Computed values

BiPdO2Br (I4mm) by r2SCAN+rVV10 -> calculated band gap 0.49 eV
Pb(SeO3)2 (P-3) by HSE06 hybrid DFT -> calculated band gap 2.34 eV
neptunium diselenide (Cmcm) by r2SCAN meta-GGA -> calculated band gap 0.00 eV
bcc TeF6 (Im-3m) by HSE06 hybrid DFT -> calculated band gap 7.39 eV
Li2MnF6 (P-3m1) by r2SCAN meta-GGA -> calculated band gap 3.25 eV
chalcopyrite zinc silicon diphosphide (I-42d) by HSE06 hybrid DFT -> calculated band gap 2.00 eV; vs measured: band gap 2.1 eV (chalcopyrite, earlier experiments on single crystals)
Ag2TiBr6 (R-3) by HSE06 hybrid DFT -> calculated band gap 1.99 eV
Cs2YF6 (Fm-3m) by r2SCAN meta-GGA -> calculated band gap 0.00 eV
NaMo2O6 (Cmcm) by r2SCAN meta-GGA -> calculated band gap 0.00 eV
LiVF3 (P-31c) by r2SCAN+rVV10 -> calculated band gap 3.03 eV
U2Ir3Si5 (Ibam) by r2SCAN meta-GGA -> calculated band gap 0.00 eV
Tl3NbSe4 (I-43m) by HSE06 with spin-orbit coupling -> calculated band gap 2.25 eV
HgAu2S2 (C2/m) by HSE06 hybrid DFT -> calculated band gap 2.10 eV
Mg2ZrBr6 (P3m1) by HSE06 hybrid DFT -> calculated band gap 1.59 eV
HoOI (P4/nmm) by HSE06 hybrid DFT (remark: 4f levels left out) -> calculated band gap 4.40 eV
Rb2PtSe2 (Immm) by HSE06 hybrid DFT -> calculated band gap 2.04 eV
beryllium orthosilicate (Pmn2_1) by HSE06 hybrid DFT -> calculated band gap 8.13 eV; vs measured: Be2SiO4 (R-3): band gap 8.5 eV (single crystal, 300 K, estimate from VUV reflection and luminescence excitation spectra)
Ba4Nb2O9 (P-3m1) by HSE06 hybrid DFT -> calculated band gap 4.54 eV
cesium fluoborate (Pnma) by r2SCAN0 -> calculated band gap 11.33 eV
Rb4Na15LiO10 (C2) by HSE06 hybrid DFT -> calculated band gap 3.35 eV
Ba4N2Te (P2/m) by HSE06 hybrid DFT -> calculated band gap 0.97 eV
MnOF (P4_12_12) by r2SCAN+U -> calculated band gap 0.61 eV
Ba2LuNbO6 (Fm-3m) by an optimally tuned hybrid with spin-orbit coupling -> calculated band gap 5.12 eV
LiCo6P4 (P-6m2) by r2SCAN meta-GGA -> calculated band gap 0.00 eV